Crystal & Space group & System & Method & Remark & Mean atomic volume [A^3/atom] & lab value \\
\hline
WPd2In & P4/mmm & - & LDA & - & 15.5 & - \\
chalcopyrite ZnSiP2 & I-42d & - & PET-OMAD-S (machine-learned potential) & - & 18.7 & - \\
Pd2InAl & P63/mmc & - & TPSS & - & 16.9 & - \\
AuIrS2 & R-3m & - & LDA & - & 18.4 & - \\
VCoSi & F-43m & ε_biax = +1.6% in the (001) plane & MS2 & - & 13.3 & unstrained VCoSi (Pnma): volume = 12.23 Å³/atom (293 K, diffraction) \\
Rh2CuAl & Fm-3m & - & SCAN & - & 12.7 & - \\
Rb2V2Br3Cl3 & Pm & - & GGA-PBEsol & not the ground state; doubtful: two programs disagree under PBEsol & 27.5 & - \\
Zn3CdTe4 & P-43m & - & r²SCAN & - & 30.2 & - \\
Ta2VB4 & Immm & - & SOGGA & - & 9.7 & - \\
CuGaAl2 & Cmcm & - & r2SCAN+rVV10 & - & 15.4 & - \\
AsP & P-3m1 & - & HSE06+D3(BJ) & - & 20.7 & - \\
Cd3Zn2S4Se & R3m & - & HSE & - & 23.8 & - \\